## rhombohedral PtNi (space group R-3m, no. 166)
DFT-LDA results
electronic density of states near the Fermi level (within about 0.2 eV): 1.653 states/eV per atom
mean Fermi speed: 3.109 10⁵ m/s
spin polarisation of the electronic states near the Fermi level: -59.49 %
maximum spin magnetic moment on a single atom: 0.734 μ_B
experiment: Ni0.5Pt0.5 (alloy, Fm-3m): ordered moment = 0.28 μB (for Ni, magnetic diffuse neutron scattering)

## orthorhombic Cu2GeS3 (space group Imm2, no. 44), ε_[001] = +2.4%, uniaxial
DFT (PBEsol) results
remark: without LO-TO splitting
highest optical phonon frequency at Γ: 385 cm⁻¹

## rhombohedral BeZn3S4 (space group R3m, no. 160)
DFT (r2SCAN) results
energy difference ΔE with respect to the P-43m phase: 17.05 meV/atom

## Sn3Ge2S10 (space group P-3m1), -0.8% biaxial strain in the (0001) plane
vdW-DF3-opt1 results
atomic volume: 21.1 Å3/atom

## monoclinic Ag2H6N2IBr (space group Pm, no. 6)
mBEEF results
remark: doubtful: it relaxed to a cell whose proportions differ from the given one's by over 8%
atomic volume: 17.8 Å3/atom

## monoclinic Mg2CdS3 (space group Cc, no. 9), using the Mg2ZnS3 cell parameters
DFT (r2SCAN) results
calculated smallest direct gap: 3.432 eV

## tetragonal AuMn2Zn (space group I-4m2, no. 119)
DFT (PBEsol) results
remark: not the ground state
electronic density of states near the Fermi level (within about 0.2 eV): 0.879 states/eV per atom
mean Fermi speed: 2.942 10⁵ m/s
spin polarisation of the electronic states near the Fermi level: -60.91 %
arithmetic mean of the Voigt and Reuss shear moduli: 47.76 GPa
polycrystalline Young's modulus (Hill): 127.1 GPa
elastic tensor component C11: 166.0 GPa

## Mg4HgO5 (space group I4/m)
DFT (PBEsol) results
lowest q = 0 optical phonon frequency ν_opt (minus sign if imaginary): 105.4 cm⁻¹

## tetragonal Ba2Al4Si3As (space group P-4m2, no. 115)
PET-MAD-S 1.6 (machine-learned potential) results
lowest q = 0 optical phonon frequency ν_opt (minus sign if imaginary): 65.82 cm⁻¹

## monoclinic Nb4VCrC2N4 (space group Cm, no. 8), biaxial ε∥ = -1.5%, (100) plane
PET-OMAD-S (machine-learned potential) results
lowest q = 0 optical phonon frequency ν_opt (minus sign if imaginary): 175.0 cm⁻¹

## MgLa3Y2 (space group P4/mmm)
DFT (PBEsol) results
heat of formation: 0.00 eV/atom

## tetragonal Si2C3 (space group I-4m2, no. 119)
GFN1-xTB (tight binding) results
atomic volume: 10.0 Å3/atom

## Al4PAsSb2 (space group P3m1)
AM05 results
heat of formation: -0.21 eV/atom

## trigonal LaAu2AgAl2 (space group P-3m1, no. 164)
hybrid DFT (HSE06) results
electronic density of states near the Fermi level (within about 0.2 eV): 0.431 states/eV per atom

## BaAuSiGe2 (space group I4mm)
r²SCAN+SOC results
electronic density of states near the Fermi level (within about 0.2 eV): 0.230 states/eV per atom

## orthorhombic C2SiGe3 (space group Imm2, no. 44)
SOGGA11 results
electronic density of states near the Fermi level (within about 0.2 eV): 0.172 states/eV per atom

## tetragonal Ba2ScAgO4 (space group P4/mmm, no. 123)
MACE-MPA-0+D3(BJ) (machine-learned potential) results
elastic tensor component C44: 9.17 GPa
Poisson's ratio νH in the Hill approximation: 0.346

## trigonal MoTa2W3 (space group P-3m1, no. 164)
SCAN+rVV10 results
calculated E_gap: 0.00 eV

## tetragonal Ca10CuAg (space group I4/mmm, no. 139)
PET-OMAD-S (machine-learned potential) results
arithmetic mean of the Voigt and Reuss shear moduli: 11.00 GPa
polycrystalline Young's modulus (Hill): 28.23 GPa
maximum phonon frequency at Γ (simulation cell): 180.2 cm⁻¹
mixing energy relative to Ca5Ag and Ca5Cu in the P4/mmm structure: 1.861 meV/atom
Poisson's ratio νH in the Hill approximation: 0.284
longitudinal sound speed in the polycrystalline material: 3.973 km/s

## trigonal Ga2AlP2As (space group P-3m1, no. 164)
SG4 results
atomic volume: 16.9 Å3/atom

## orthorhombic AgGaSeTe (space group I212121, no. 24), using the AgAlSeTe cell parameters
DFT (r2SCAN) results
average distance from each atom to its closest neighbor: 2.547 Å
mean distance between the gallium site and the 4 closest atoms: 2.528 Å

## tetragonal Zr4InGa (space group I422, no. 97)
DFT (PBEsol) results
atomic volume: 21.0 Å3/atom

## KLi2F3 (space group Immm), -0.8% biaxial strain in the (010) plane
evGW0@PBEsol results
calculated E_gap: 11.76 eV

## vacancy-ordered double perovskite Cs2RuBr6
DFT (r2SCAN) results
crystallographic density Dx: 4.523 g/cc
average distance from each atom to its closest neighbor: 2.791 Å
cell parameter a: 10.75 Å
mean distance between the cesium site and the 12 closest atoms: 3.806 Å

## monoclinic CdZnAl3InO8 (space group Cm, no. 8)
DFT (PBEsol) results
remark: doubtful
directional harmonic mean hole mass ⟨1/mh*⟩⁻¹: 1.515 m_0

## RuPdO2 (space group R-3m)
PET-OMAD-S (machine-learned potential) results
remark: without LO-TO splitting
highest optical phonon frequency at Γ: 662 cm⁻¹

## orthorhombic LiIO3 (space group Pmn21, no. 31)
DFT-LDA results
electron effective mass: 0.64 m_0

## NiCu2Al (space group F-43m)
vdW-DF-C09 results
lowest q = 0 optical phonon frequency ν_opt (minus sign if imaginary): 187.9 cm⁻¹

## tetragonal TaNiCu2 (space group P4mm, no. 99)
hybrid DFT (HSE06) results
bulk modulus B: 164 GPa

## Cu2Sb (space group P63/mmc)
DFT-LDA results
electronic density of states near the Fermi level (within about 0.2 eV): 0.329 states/eV per atom

## tetragonal Au3ZnGa2 (space group P4/mmm, no. 123)
hybrid DFT (HSE06) results
atomic volume: 17.0 Å3/atom

## trigonal Ga6Se5S (space group P3m1, no. 156)
MGGAC results
directional harmonic mean hole mass ⟨1/mh*⟩⁻¹: 0.449 m_0